Simulation summary

Within PW91, In₄Ni₃Pt (space group R3, no. 146) is found to have a mean atomic volume of 17 Å3/atom.
Within DFT-r2SCAN, cubic Li3Bi (space group Fm-3m) is found to have a mean atomic volume of 19 Å3/atom.
Co₃Mn₂Ni₃ (space group P4̄m2, no. 115) (+1% uniaxial strain along [001]) was studied in DFT-PBE (remark: doubtful), where its total magnetic moment per atom equals 1.3 μ_B/atom.
Pd (space group Fm-3m) (at 5 GPa) was studied in MEAM (force field), where its mean atomic volume equals 14 Å3/atom. Experiment gives Pd (Fm-3m) at ambient pressure a volume of 14.75 Å³/atom (diffraction).
Ge₃N₈Si₃ (space group R3, no. 146) was studied in RPBE, where its calculated smallest valence-to-conduction band gap at the same k-point equals 3.232 eV.
Within DFT-PBE, HfO₆Sn₂Zr (space group P4/mmm, no. 123) is found to have an E_f of -2.3 eV atom⁻¹.
Within PET-OMAD-S (machine-learned potential), zincblende cadmium telluride (-1.2% biaxial strain in the (001) plane) is found to have an energy relative to the unstrained structure of 1.255 meV atom⁻¹ and a mean in-plane stress σ∥ (positive = tensile) of -0.484 GPa.
Within DFT-PBE, MgO₄Zn₃ (space group P3m1, no. 156) (+1% biaxial strain in the (0001) plane) is found to have a minimum optical phonon frequency ω_min at the Γ point (imaginary modes negative) of 72.68 1/cm.
Within DFT-PBEsol, MnSi₂Ti (space group Pmn2₁, no. 31) is found to have a total magnetic moment per atom of 0.2 μ_B/atom.
Within DFT-PBE, Ge₃Ni₃PtSi (space group Pm, no. 6) (+1.6% biaxial strain in the (001) plane) is found to have a density of states within about 0.2 eV of the Fermi energy of 0.294 states/eV per atom, an energy relative to the unstrained structure of 4.893 meV atom⁻¹ and a mean in-plane stress σ∥ (positive = tensile) of 3.278 GPa.
Within SCAN, Co₂GeSi (space group Pmn2₁, no. 31) is found to have a total magnetic moment per atom of 0.3 μ_B/atom.
Within MACE-MPA-0 (machine-learned potential), CrTe₂Ti (space group P3̄m1, no. 164) (remark: doubtful: it relaxed to a cell whose proportions differ from the given one's by over 8%) is found to have a K0 of 66 GPa.